wurtzite boron arsenide, at 8 gigapascals
functional: PBEsol
atomic volume: 12.9 Å³/atom
observed: BAs (F-43m) at ambient pressure: volume 13.63 Å³/atom (diffraction)

Hg2AsI2 (space group P-1)
functional: r2SCAN+D3(BJ)-ATM
atomic volume: 34.2 Å³/atom

Ga2AlBP4 (space group Amm2), uniaxial strain ∥ [010]: -3%
functional: PBEsol
atomic volume: 17.6 Å³/atom

CuZnAs (space group P6_3mc), (11-20)-plane biaxial strain: +0.8%
functional: PBEsol
D(E) averaged from about 0.2 eV below to about 0.2 eV above EF: 0.106 states/eV per atom
strain energy: 0.710 meV per atom
half-trace of the in-plane stress tensor (compression negative): 0.817 GPa

LiCa2PSe (space group P4/mmm), -4.5% biaxial strain in the (001) plane
functional: HSE06
computed bandgap: 2.08 eV

SrMg4Sc (space group F-43m), uniaxial strain ∥ [110]: +0.8%
functional: HSE06
atomic volume: 27.1 Å³/atom

ordered W1.5Mo0.5Ru (space group P4/mmm), same cell size and shape as Nb3MoRu2
functional: SCAN
D(E) averaged from about 0.2 eV below to about 0.2 eV above EF: 1.256 states/eV per atom

CsRbGeBr4 (space group I4mm)
functional: MACE-MPA-0+D3(BJ) (machine-learned potential)
ΔHf: -1.57 eV per atom

In4SnSb (space group P4/mmm)
functional: PET-OMat-S (machine-learned potential)
atomic volume: 28.1 Å³/atom

Sr2GeTe5 (space group Cm)
functional: PBEsol
atomic volume: 33.2 Å³/atom

CrNi2Ag (space group P4/mmm), at 10 gigapascals
functional: r2SCAN
unit-cell parameter a: 2.553 Å
c: 7.189 Å
density: 9.824 g/cm³
mean nearest-neighbour distance: 2.453 Å
distance from silver to the closest atom in its first coordination shell: 2.553 Å
longest center-to-vertex distance in the Ag coordination polyhedron: 2.682 Å

NbMoVCrC2 (space group P4mm)
functional: HSE06
elastic stiffness c33: 528.4 GPa
elastic stiffness c44: 155.2 GPa
Poisson's ratio (Voigt–Reuss–Hill average): 0.243
vL (polycrystal): 8.252 km/s
speed of sound (shear waves, polycrystal): 4.809 km/s
elastic Debye temperature θD: 708.3 K

beryllium telluride (space group P4_2/mnm)
functional: BEEF-vdW
atomic volume: 24.1 Å³/atom

Pd5PtSn2 (space group I4/mmm)
functional: revTPSS
remark: doubtful: it includes the strain energy of another functional's geometry
energy of mixing ΔE_mix (reference states: Pt3Sn and Pd3Sn, both in space group Pm-3m): -9.232 meV per atom

Rb2Zn2OSe2 (space group C2/m), +2% [100] uniaxial strain, lateral dimensions fixed
functional: PBEsol
strain energy: 2.568 meV per atom
uniaxial stress (tension positive): 1.724 GPa

BaLi2Se2 (space group I4/mmm)
functional: MVS
remark: doubtful
average electron effective mass: 0.50 m_e

HgPbS (space group P3m1)
functional: WC
remark: doubtful: the gap is so narrow that the bands may be crossed or inverted
computed direct band gap: 0.855 eV

lithium tantalate (space group P-1)
functional: r2SCAN
orientationally averaged electronic relative permittivity εr,∞: 3.608
zero-frequency electronic refractive index (directional average): 1.899
observed: LiTaO3 (R3c): electronic permittivity 4.527 (single crystal, along c, 300 K, polarized infrared reflectivity), refractive index 2.18 (single crystal, at 633 nm, listed as n0)

ordered MgAl2.5In0.5 (space group C222)
functional: HSE06
B0: 63 GPa

lanthanum scandate (space group P6_3/mmc)
functional: HSE06
unit-cell parameter a: 3.749 Å
c: 12.31 Å
density: 5.136 g/cm³
mean nearest-neighbour distance: 2.127 Å
observed: LaScO3 (perovskite, Pnma): density 5.786 g/cm³ (from unit-cell volume)

RbB3S5 (space group P1)
functional: PBEsol
lowest zone-center optical phonon frequency (negative if imaginary): 61.03 cm⁻¹
orientationally averaged electronic relative permittivity εr,∞: 4.280
zero-frequency electronic refractive index (directional average): 2.069

In2C3N6 (space group C2/m), uniaxial strain ∥ [100]: -1.5%
functional: HSE06
computed direct band gap: 2.995 eV

Rb2ZrBr6 (space group I4/m)
functional: LDA
computed bandgap: 2.63 eV

In3Ga3As2Sb4 (space group P3m1), on the lattice of In3Al3As2Sb4
functional: PBEsol
remark: without LO-TO splitting
maximum zone-center phonon frequency (no LO-TO splitting): 239 cm⁻¹

scandium(III) selenide (space group R-3m)
functional: LDA
elastic stiffness c13: 15.19 GPa
elastic stiffness c33: 54.70 GPa
elastic stiffness c44: 12.64 GPa
Poisson's ratio (Voigt–Reuss–Hill average): 0.252

In2SnSTe2 (space group P3m1)
functional: LDA
D(E) averaged from about 0.2 eV below to about 0.2 eV above EF: 0.509 states/eV per atom

Hg2Cu3 (space group C2/m)
functional: MACE-MPA-0 (machine-learned potential)
ΔHf: 0.18 eV per atom

Mg2Sc2Au4B (space group I4/mmm)
functional: LDA
D(E) averaged from about 0.2 eV below to about 0.2 eV above EF: 0.575 states/eV per atom

PbGe3Si2N8 (space group R3m)
functional: r2SCAN
ΔHf: -0.11 eV per atom

Mg2Zn4S3Te3 (space group P3m1)
functional: r2SCAN
atomic volume: 25.2 Å³/atom

copper metasilicate (space group Pmma)
functional: LDA+U
remark: not the ground state
maximum site-projected spin moment: 0.697 Bohr magnetons

AgBS2 (space group C2/c)
functional: HSE06
remark: doubtful: it relaxed to a cell whose proportions differ from the given one's by over 8%
atomic volume: 21.4 Å³/atom